With PBEsol, we obtain for Hf3TiSe8 (Cmmm) a density of 7.747 g/cm³, a mean distance to the nearest neighbour of 2.691 Å, a lattice constant a of 8.165 Å, a lattice constant b of 13.08 Å, a lattice constant c of 4.877 Å and a mean distance from the Se site to its first shell of neighbours of 3.009 Å.
With PBE, we obtain for cubic BaTiO₃ (-1.2% (001) biaxial strain) a density of 5.992 g/cm³, a mean distance to the nearest neighbour of 2.166 Å, a shortest distance from O to its first shell of neighbours of 1.992 Å, a longest distance from O to its first shell of neighbours of 2.035 Å and a strain normal to the (001) plane of 0.910 %. Experimentally, unstrained BaTiO3 (cubic, Pm-3m) has a density of 6.02 g/cm³.
With PBE, we obtain for rhombohedral ScAlO₃ (R3m) a density of 3.741 g/cm³, a mean distance to the nearest neighbour of 1.928 Å, a lattice constant a of 3.231 Å, a lattice constant c of 17.67 Å and a mean distance from the Sc site to its 6 nearest neighbours of 2.138 Å. Measurements on ScAlO3 (perovskite, Pnma) find a density of 4.28 g/cm³.
Calculations on hexagonal MoFeCdAl₉ (P6̄m2) with PBE yield a density of 4.234 g/cm³, a mean distance to the nearest neighbour of 2.613 Å, a lattice constant a of 8.683 Å, a lattice constant c of 3.046 Å and a mean distance from the Fe site to its 9 nearest neighbours of 2.535 Å.
Calculations on monoclinic Ca₃ZnCu₂O₆ (P2/m) with PBE yield a density of 4.626 g/cm³, a mean distance to the nearest neighbour of 2.077 Å, a lattice constant a of 5.039 Å, a lattice constant b of 3.925 Å, a lattice constant c of 7.489 Å and a β of the conventional cell of 97.97 °.
With PBEsol, we obtain for orthorhombic BaPbO₃ (initial structure: Imma) a density of 8.246 g/cm³, a mean distance to the nearest neighbour of 2.278 Å, a lattice constant a of 6.038 Å, a lattice constant b of 8.541 Å, a lattice constant c of 6.131 Å and a shortest distance from Pb to another atom of 2.177 Å. In the lab, it shows a = 6.007, b = 8.476, c = 6.063 Å (diffraction, on the paper's own axes). In the lab, BaPbO3 (perovskite, Pm-3m) shows a density of 8.3 g/cm³.
Calculations on trigonal NbSi₂C₃ (P3m1) with r2SCAN yield a density of 4.396 g/cm³, a mean distance to the nearest neighbour of 1.931 Å, a lattice constant a of 3.166 Å, a lattice constant c of 16.11 Å and a mean distance from the Nb site to its 4 nearest neighbours of 2.075 Å.
Calculations on orthorhombic SrAl₃Ga (Cmmm) with PBE yield a density of 3.604 g/cm³, a mean distance to the nearest neighbour of 2.781 Å, a lattice constant a of 6.260 Å, a lattice constant b of 11.18 Å and a lattice constant c of 6.274 Å.
With PBEsol, we obtain for trigonal Hf₂Ta (P3m1) a density of 14.78 g/cm³, a mean distance to the nearest neighbour of 2.875 Å, a lattice constant a of 4.822 Å, a lattice constant c of 12.01 Å and a mean distance from the Hf site to its first shell of neighbours of 3.145 Å.
Calculations on rhombohedral LiAgSbNi₃O₈ (R3m) with PBEsol yield a density of 5.956 g/cm³, a mean distance to the nearest neighbour of 1.954 Å, a lattice constant a of 5.888 Å, a lattice constant c of 15.06 Å and a mean distance from the Sb site to its 6 nearest neighbours of 2.023 Å.
With PBEsol, we obtain for Pb2SnCd2S5 (R3m) a density of 6.680 g/cm³, a mean distance to the nearest neighbour of 2.797 Å, a lattice constant a of 4.020 Å, a lattice constant c of 48.92 Å and a mean distance from the Cd site to its 6 nearest neighbours of 2.737 Å.
Calculations on orthorhombic Rb₂NbPAs (Immm) with PBEsol yield a density of 3.951 g/cm³, a mean distance to the nearest neighbour of 2.821 Å, a lattice constant a of 4.897 Å, a lattice constant b of 5.052 Å, a lattice constant c of 12.56 Å and a mean distance from the Nb site to its 4 nearest neighbours of 2.487 Å.
With PBE, we obtain for Ca6AuGa (C2/m) a density of 3.165 g/cm³, a mean distance to the nearest neighbour of 3.121 Å, a lattice constant a of 12.78 Å, a lattice constant b of 5.627 Å, a lattice constant c of 7.766 Å and a β of the conventional cell of 107.7 °.
With r2SCAN, we obtain for rhombohedral YTiAl₂O₆ (R3) a density of 4.634 g/cm³, a mean distance to the nearest neighbour of 1.952 Å, a lattice constant a of 5.167 Å, a lattice constant c of 13.33 Å and a mean distance from the Ti site to its 6 nearest neighbours of 2.048 Å.
Calculations on monoclinic In₄AlBPAs₅ (Cm) with PBEsol yield a density of 5.203 g/cm³, a mean distance to the nearest neighbour of 2.401 Å, a lattice constant a of 17.97 Å, a lattice constant b of 4.062 Å, a lattice constant c of 8.100 Å and a β of the conventional cell of 103.0 °.
Calculations on orthorhombic La₂AgPbSi₂ (Imm2) with PBEsol yield a density of 7.351 g/cm³, a mean distance to the nearest neighbour of 2.734 Å, a lattice constant a of 4.351 Å, a lattice constant b of 4.423 Å, a lattice constant c of 15.24 Å and a mean distance from the Ag site to its 3 nearest neighbours of 2.430 Å.